HSE06+D3 run on delta-NaAsSe2 finished: mean atomic volume = 24 Å³/atom [observed: volume 26.13 Å³/atom (diffraction)]
an optimally tuned hybrid with spin-orbit coupling run on hexagonal In2BP3O12 (space group P63/m, no. 176), structure relaxed at the r²SCAN level finished: calculated VBM–CBM gap = 8.0 eV